DFT results

InGaMgO4 [R3m, No. 160] by WC -> calculated electronic band gap 2.02 eV
SnO2 [Fd-3m] by GGA-PBE -> calculated electronic band gap 1.38 eV [observed: SnO2 (P42/mnm): band gap = 3.5 eV (n-type electrode)]
W2S3Te [P3m1] by HSE06@PBE -> calculated electronic band gap 1.01 eV
V2S3Se [P-6m2], +3% biaxial strain in the (0001) plane, other dimensions held by LDA -> calculated electronic band gap 0.00 eV
As3N5 [Imm2, No. 44] by PBE0@PBE -> calculated electronic band gap 3.15 eV
Ge3Si5 [Pmm2, No. 25] by HSE -> calculated electronic band gap 1.07 eV
InGaAl2P4 [P3m1], +3% biaxial strain in the (0001) plane, other dimensions held by GGA-PBEsol -> calculated electronic band gap 0.80 eV
TaCrN2 [Pmm2, No. 25] by r²SCAN -> calculated electronic band gap 0.00 eV
Gd3AlC [Pm-3m], -0.5% biaxial strain in the (001) plane by revPBE -> calculated electronic band gap 0.00 eV
CdZnSe2 [P3m1, No. 156] by HSE06@PBE -> calculated electronic band gap 1.53 eV [observed: CdZnSe2 (alloy, F-43m): band gap = 2.1 eV (experimental value quoted from Adachi's 2009 compilation)]
Pb2ZrSnO6 [P4/mmm, No. 123] by GGA-PBEsol -> calculated electronic band gap 2.04 eV
Mg3H4O5 [P-3m1, No. 164] by r2SCAN+D3(BJ) -> calculated electronic band gap 4.82 eV
Cu2InGaO4 [P-3m1], at 3 GPa by HSE -> calculated electronic band gap 1.95 eV
tetragonal lead titanate [P4mm, No. 99], [110] axis strained by +1.5%, remaining dimensions unchanged by GW (G0W0 from LDA) -> calculated electronic band gap 3.57 eV
SrCdAlSi2 [P3m1, No. 156] by GGA-PBE -> calculated electronic band gap 0.00 eV
indium monotelluride [P63/mmc, No. 194] by HSE06@PBE -> calculated electronic band gap 0.71 eV [observed: InTe (P63/mmc): band gap = 1.8 eV (film, 2 layers, scanning tunnelling spectroscopy)]